DFT results

crystal, space group, case, theory, remark, calculated band gap Eg [eV], observed
ZrSiO4, Cmmm, -, mBJ, -, 2.67, ZrSiO4 (I41/amd): band gap 7.1 eV (estimate from synchrotron-excited luminescence spectra)
L10 VRh, -, -, M11-L, -, 0.00, -
rhombohedral Ge4 O7 S1, #146, -, LDA, -, 0.51, -
rhombohedral Cd1 Pb3 S4, #166, in the unit cell of Pb3CdSe4, GW (G0W0 from r2SCAN), -, 1.25, -
C3H12GaN, R3m, at 6 GPa, DD-r2SCANH, -, 8.28, -
triclinic Cl2 Pt1 S1, #2, "biaxial ε∥ = -2.4%, (100) plane", HSE06, -, 2.89, -
tetragonal In1 Ni6 Sb1, #123, -, HSE12s, -, 0.00, -
BS, Fmm2, on the lattice of BSe, HSE06+D3, -, 2.56, "BS (rhombohedral (r-BS), R-3m): optical gap 3.1 eV (powder, absorption onset at 400 nm, p-type, UV-vis absorption)"
orthorhombic Co4 La2 Mg1 Zn1, #38, -, HISS, doubtful: it relaxed to a cell whose proportions differ from the given one's by over 8%, 0.00, -
rhombohedral Ba2 Bi1 O6 Sc1, #148, in the unit cell of Pb2ScBiO6, LDA, -, 2.34, -
rhombohedral carbonyl sulphide, #160, 4 GPa, DD-r2SCANH, -, 7.08, -
monoclinic Na5 Np1 O6, #12, "biaxial ε∥ = +1.5%, (100) plane", DD-RSH-CAM, -, 5.63, -
BaBiTe2F, C2/m, -, LDA, -, 0.44, -
In2AsP, Imma, -, PBEsol, -, 0.00, -
LiRhSe2, P-3m1, at 16 GPa, HSE06, -, 0.63, -
rhombohedral Fe2 Sb3, #167, -, rVV10, -, 0.00, -